HfNb2N3 [P4/mmm], at 6 GPa; DFT-r2SCAN; relative change in volume ΔV/V0 -1.868 %
silver, +1.2% uniaxial strain parallel to [110]; EAM (force field); strain energy Es 0.607 meV per atom; applied uniaxial stress (σ > 0 for tension) 0.927 GPa
triclinic Y2Ga2AlInN6 [P1]; HSE06@PBE; theoretical minimum direct band gap 3.279 eV
rhombohedral Sb2Se2Te [R3m]; PBE+D3(BJ); atomic volume 27.9 Å³/atom [measured: volume = 28.79 Å³/atom (diffraction)]
trigonal lanthanum lutetium oxide [P3m1], keeping the LaScO3 lattice; DFT-r2SCAN; elastic stiffness constant C33 195.2 GPa; elastic stiffness constant C44 87.55 GPa; Poisson's ratio (Voigt–Reuss–Hill average) 0.374; longitudinal wave speed cL in a polycrystal 5.222 km/s; isotropic aggregate VS 2.340 km/s; elastic Debye temperature θD 326.9 K
rhombohedral nickel(II) oxide [R-3m], (11-20)-plane biaxial strain: +3%; WC; largest local magnetic moment (spin contribution) 1.305 μB [measured: unstrained NiO (rhombohedral, R-3m): ordered moment = 2 μB (for Ni, neutron diffraction)]
BaGeCO [P3m1]; DFT (LDA); orientationally averaged effective hole mass (harmonic average) 2.142 mₑ
chalcopyrite InGaP2, (001)-plane biaxial strain: +3%; GFN1-xTB (tight binding); atomic volume 24.7 Å³/atom
indium monotelluride-II; PET-OMat-S (machine-learned potential); compression modulus 48 GPa [measured: bulk modulus = 69.7 GPa (6-coordinate)]
Ba2TiSnO6 [P4/mmm]; AM05; atomic volume 13.5 Å³/atom
monoclinic InGaAl2Sb4 [Pm], -0.5% uniaxial strain parallel to [001]; PBE0@PBE; theoretical band-gap energy 1.46 eV
orthorhombic Ti8CN7 [Cmmm], (001)-plane biaxial strain: +1%; DFT-r2SCAN; atomic volume 9.8 Å³/atom
orthorhombic HfTaNb2Si4 [Pmmm]; DFT-PBE; atomic volume 16.3 Å³/atom
tetragonal Zr2PtAg [P4/mmm]; EAM (force field) (remark: doubtful: it relaxed to a cell whose proportions differ from the given one's by over 8%; without LO-TO splitting); highest Γ-point phonon frequency 178 cm⁻¹
hexagonal CuGaSSe [P-6m2]; PBE+D3(BJ); DOS near EF (about ±0.2 eV) 0.173 states/eV per atom
tetragonal Ti2Nb2Co5Ni [P4/mmm]; DFT-PBE; atomic volume 13.2 Å³/atom
hexagonal Sn2SbBr [P-6m2]; DFT (LDA); Hill-averaged shear modulus GH 17.43 GPa; Young's modulus (Voigt–Reuss–Hill average) 46.09 GPa; elastic stiffness constant C11 56.45 GPa; elastic stiffness constant C12 31.07 GPa; elastic stiffness constant C13 36.50 GPa; elastic stiffness constant C33 72.57 GPa
Ag3CuAl8 [C222]; PET-OMAD-S (machine-learned potential); atomic volume 16.6 Å³/atom
Ni3Fe [R-3m], at 9 GPa; SevenNet-0 (machine-learned potential); atomic volume 10.2 Å³/atom [measured: Ni3Fe (Pm-3m) at ambient pressure: volume = 11.14 Å³/atom (diffraction)]
MgZnHf2O6 [R3]; DFT-PBEsol; atomic volume 11.4 Å³/atom
orthorhombic CoRuGeSi [Pmn21]; TPSS (remark: doubtful: it includes the strain energy of another functional's geometry); heat of formation -0.38 eV atom⁻¹
HfZrTi2N4 [C2/m]; DFT (LDA); theoretical band-gap energy 0.00 eV
orthorhombic HfWO4 [Cmmm]; r2SCAN+rVV10; DOS near EF (about ±0.2 eV) 0.739 states/eV per atom
HfSeTe, sheet; DFT-HSE06; theoretical minimum direct band gap 1.329 eV
monoclinic Si4Sb3Br3 [P21/m]; DFT-r2SCAN (remark: doubtful: it includes the strain energy of another functional's geometry); heat of formation 0.00 eV atom⁻¹
CsRbCd2F6 [Fm-3m]; WC; electron effective mass m* 0.41 mₑ
delafossite copper scandium oxide [R-3m]; DFT-PBEsol; cell parameter a 3.198 Å; unit-cell edge length c 17.05 Å; density ρ 4.635 g/cm3; mean nearest-neighbour (NN) spacing 1.898 Å [measured: a = 3.22, c = 17.1 Å (3-layer polytype, powder)]
molybdenum diselenide, two-dimensional structure, biaxial strain ε∥ = +1%; DFT-PBEsol; lowest ω_opt(Γ) (< 0 if imaginary) 166.6 cm⁻¹
tetragonal CdZnSe2 [P-4m2]; PET-MAD-S 1.6 (machine-learned potential); atomic volume 25.6 Å³/atom
tetragonal Sr2HfRuO6 [P4/mbm], (001)-plane biaxial strain: -2%; PET-MAD-S 1.6 (machine-learned potential); strain energy Es 11.00 meV per atom; mean in-plane stress σ∥ (positive = tensile) -7.025 GPa
orthorhombic ScIrPd [Imma]; DFT-PBEsol; DOS near EF (about ±0.2 eV) 0.934 states/eV per atom
half-Heusler HfNiSi, (001)-plane biaxial strain: -3%; PBE0; theoretical minimum direct band gap 2.020 eV